Computed values

vdW-DF-cx predicts that a sheet of GaSe (two layers, parallel, Se over Se) has a binding energy of the two layers of 0.198 J/m².
PBE+D3(BJ) predicts that a 2D sheet of Mo1 Se1 Te1 (parallel-stacked bilayer, Te on top of Mo) (remark: doubtful) has an ionization energy of 5.5 eV.
GGA-PBEsol predicts that NaLiTaNbO6 [R3] (2 + 2 superlattice) (remark: doubtful: the result may have an error that comes from the set-up or the analysis) has a mean electron effective mass of 1.00 m_e.
LDA predicts that Ag1 Cu1 Pd1 Sn1 [#4] (m/n superlattice, m = 2, n = 2) (remark: doubtful: it includes the strain energy of another functional's geometry) has a formation energy of -0.2 eV/atom.
optB88-vdW predicts that a 2D sheet of Mo1 S1 Te1 (bilayer, 180° twist, S on top of Te) has a binding energy of the two layers of 0.346 J/m².
PET-OMAD-S (machine-learned potential) predicts that Sb1 Sn1 Ta6 [#200] (m/n superlattice, m = 1, n = 1) has a shear modulus (Hill average) of 77.44 GPa, a Young's modulus (Hill average) of 203.7 GPa and a highest zone-centre vibration of the computed cell of 213.9 cm⁻¹.
MS2 predicts that a 2D sheet of tantalum diselenide (TaSe2) (remark: doubtful: it includes the strain energy of another functional's geometry) has a formation energy of -0.8 eV/atom.
WC gives ordered Mo0.5W0.5B4 [#47] (m/n superlattice, m = 1, n = 1) a density of states within about 0.4 eV of the Fermi level of 0.101 states/eV per atom.
GGA-PBEsol predicts that orthorhombic rhodium germanide has a volume of 15 Å³/atom. In the lab, it shows a volume of 15.01 Å³/atom (diffraction).
rVV10 predicts that WMoSe2S2 [P-6m2] (2 + 2 superlattice) has an elastic constant C33 of 56.33 GPa, an elastic constant C44 of 14.09 GPa, a highest zone-centre vibration of the computed cell of 403.2 cm⁻¹ and a Poisson's ratio (Hill average) of 0.237.
r²SCAN predicts that Pd1 Pt3 Si4 [#6] has a formation energy of -0.7 eV/atom.
GGA-PBEsol gives Al2Ga2N2PAs [P1] (2 + 2 superlattice) a mean distance from Al to its nearest neighbour of 1.950 Å.
PBE+D3(BJ) predicts that a 2D sheet of Ga1 S1 Sb1 Se2 has a lattice constant a of 3.822 Å, a mean distance to the nearest neighbour of 2.625 Å and a height between the outermost atoms of 6.330 Å.
GGA-PBE gives Ge2 Ni1 Pd1 [#11] (m/n superlattice, m = 1, n = 1) a density of 8.479 g/cm³, a mean distance to the nearest neighbour of 2.422 Å, a lattice constant a of 5.653 Å, a lattice constant b of 3.521 Å, a lattice constant c of 6.108 Å and a β of the conventional cell of 90.33 °.
HSE03 gives a sheet of CdCl2 (two layers, parallel, Cl over a deeper Cl) a computed band gap of 4.9 eV.
GLLB-SC predicts that zinc-blende GaP [F-43m] has a computed band gap of 2.5 eV. As measured, it has a band gap of 2.26 eV (zinc blende, indirect).
PET-OMat-S (machine-learned potential) gives Au2 Ge1 Sn1 Y2 [#156] (m/n superlattice, m = 1, n = 1) a formation energy of -0.8 eV/atom.
WC predicts that Ge1 Sc1 Si1 V1 [#6] (m/n superlattice, m = 1, n = 1) has a density of states within about 0.4 eV of the Fermi level of 0.598 states/eV per atom.
r²SCAN predicts that ordered In0.5Al0.5Sb [#160] has a computed band gap of 0.8 eV.
GGA-PBE gives HfZrN [Cmmm] (1 + 1 superlattice) (remark: doubtful: it includes the strain energy of another functional's geometry) a formation energy of -1.4 eV/atom.
MS2 gives C1 Ru3 Sc1 [#221] (remark: doubtful: it includes the strain energy of another functional's geometry) a formation energy of -0.2 eV/atom.
PET-MAD-S 1.6 (machine-learned potential) predicts that Al2 As3 Ga1 In1 Sb1 [#1] (m/n superlattice, m = 1, n = 1) has a bulk modulus of 60 GPa.
PBE+D3(BJ) predicts that I2 S1 Sb2 Te1 [#31] has a mean electron effective mass of 0.28 m_e.
EAM (force field) gives FeCoNi [Pmc21] (2 + 2 superlattice) a shear modulus (Hill average) of 52.20 GPa, a Young's modulus (Hill average) of 140.7 GPa, a Poisson's ratio (Hill average) of 0.347, a longitudinal speed of sound in a polycrystal of 5.098 km/s, a transverse speed of sound in a polycrystal of 2.466 km/s and an elastic Debye temperature of 369.0 K. Measurements on FeCoNi (alloy, Fm-3m) find a shear modulus of 65 GPa (isotropic average from single-crystal sound velocities). Measurements on FeCoNi (Fm-3m) find a Young's modulus of 162 GPa (polycrystal) and a Poisson's ratio of 0.35 (polycrystal).